First-principles data

W<sub>2</sub>V<sub>3</sub>MoCr<sub>2</sub> (space group #107) | DFT-r2SCAN | volume 13.7 A^3/atom
CdMg<sub>5</sub>S<sub>4</sub>Te<sub>2</sub> (space group #156) | SevenNet-0 (machine-learned potential) | volume 27.2 A^3/atom
Al<sub>5</sub>P<sub>3</sub>Se<sub>3</sub> (space group #25) | DFT-PBEsol | volume 22.2 A^3/atom
MgCd<sub>4</sub>ZnSe<sub>6</sub> (space group #156) | DFT-PBEsol | volume 26.8 A^3/atom
MgY<sub>2</sub>HfO<sub>6</sub> (space group #146) | DFT-PBEsol | volume 12.6 A^3/atom
WSbO<sub>4</sub> (space group #30) | DFT-HSE06 | volume 15.4 A^3/atom
Cs<sub>2</sub>AgAuTiS<sub>4</sub> (space group #21), at 1 GPa | DFT (LDA) | volume 24.6 A^3/atom
NaTlSe<sub>2</sub>S (space group #8) | DFT-r2SCAN | volume 28.5 A^3/atom
Sn<sub>2</sub>O<sub>3</sub> (space group #148), -1.2% biaxial strain in the (0001) plane | DFT (LDA) (remark: doubtful: it relaxed to a cell whose proportions differ from the given one's by over 8%) | volume 16.0 A^3/atom
ScPd<sub>2</sub>Zn<sub>3</sub> (space group #99) | PET-MAD-S 1.6 (machine-learned potential) | volume 15.3 A^3/atom
InGaPAs (space group #160) | PET-MAD-S 1.6 (machine-learned potential) | volume 24.3 A^3/atom
In<sub>6</sub>PBi<sub>4</sub>Sb (space group #156) | DFT-r2SCAN | volume 35.7 A^3/atom
Li<sub>3</sub>PTe<sub>4</sub> (space group #121) | DFT-HSE06 | volume 29.6 A^3/atom
K<sub>2</sub>Mg<sub>2</sub>PAs (space group #99) | DFT-r2SCAN | volume 25.8 A^3/atom
Hf<sub>2</sub>TiSSe<sub>5</sub> (space group #156) | HSE06+D3(BJ) | volume 22.0 A^3/atom
TaRuIrAl (space group #47) | DFT-HSE06 | volume 14.7 A^3/atom
wurtzite CdO (space group P63mc) | MS2 | volume 16.5 A^3/atom [measured: CdO (Fm-3m): volume = 12.95 Å³/atom (diffraction)]
BaPd<sub>2</sub>P<sub>2</sub> (space group #139) | DFT-PBEsol | volume 20.1 A^3/atom
NiCuAg<sub>3</sub> (space group #8), at 4 GPa | AM05 | volume 14.1 A^3/atom
Ba<sub>4</sub>P<sub>2</sub>O (space group #64) | DFT-r2SCAN | volume 31.9 A^3/atom
NbPd<sub>2</sub>Al (space group #123), at 2 GPa | DFT-r2SCAN | volume 14.9 A^3/atom
W2N (space group P63/mmc), +1.5% biaxial strain in the (10-10) plane | DFT-HSE06 | volume 12.2 A^3/atom
BaGeAs2O8 (space group C2/m), -3% biaxial strain in the (001) plane | DFT-PBEsol | volume 13.3 A^3/atom
Hf4N4SO (space group Cmmm) | SevenNet-l3i5 (machine-learned potential) | volume 18.8 A^3/atom